First-principles data

Crystal; Symmetry; Case; Functional; Remark; Result; measured
Cu2TlScO4; #187; 2 + 2 superlattice; DFT-PBEsol; -; N(E) within ~0.4 eV of E_F 0.483 states/eV per atom; -
Zr2CuRh; Cmmm; 2 + 2 superlattice; DFT (r2SCAN); -; magnetization M 0.08 μB/atom; -
CrB-type vanadium monoboride; -; -; BEEF-vdW; doubtful: it includes the strain energy of another functional's geometry; E_form -0.85 eV per atom; formation enthalpy = -0.718 eV/atom (298 K)
MoAsP; #26; 1 + 1 superlattice; DFT (LDA); doubtful: it includes the strain energy of another functional's geometry; E_form -0.43 eV per atom; -
1T-vanadium ditelluride; #164; -; DFT (LDA); -; magnetization M 0.15 μB/atom; -
FeCo4; #166; -; hybrid DFT (HSE06); doubtful: it includes the strain energy of another functional's geometry; E_form -0.08 eV per atom; -
PtZrSi2; #63; -; r²SCAN+SOC; -; N(E) within ~0.4 eV of E_F 0.231 states/eV per atom; -
PtPdSi; #123; 2 + 2 superlattice; DFT-PBEsol; -; "N(E) within ~0.4 eV of E_F 0.329 states/eV per atom; Voigt–Reuss–Hill shear modulus 64.40 GPa; isotropic Young's modulus in the Voigt–Reuss–Hill (VRH) scheme 174.9 GPa; Hill-averaged Poisson ratio 0.358; longitudinal wave speed c_L in a polycrystal 4.927 km/s; polycrystalline shear wave velocity 2.316 km/s"; -
ZnGeP2 (zinc germanium phosphide); #160; -; DFT (r2SCAN); -; cell volume per atom 20.1 Å3/atom; ZnGeP2 (I-42d): volume = 20.05 Å³/atom (diffraction)
Pb2Hg2S3Se; R3m; -; MS1; doubtful: it includes the strain energy of another functional's geometry; E_form -0.20 eV per atom; -
MoCs2I6; #164; -; PET-OMat-S (machine-learned potential); -; "elastic modulus C44 1.11 GPa; largest normal-mode wavenumber at the simulation cell's Brillouin-zone center 174.9 1/cm; Hill-averaged Poisson ratio 0.311"; -
ZrSeHI; -; sheet, two layers, turned 180°, Se over I; HSE06+D3; -; theoretical band gap 0.90 eV; -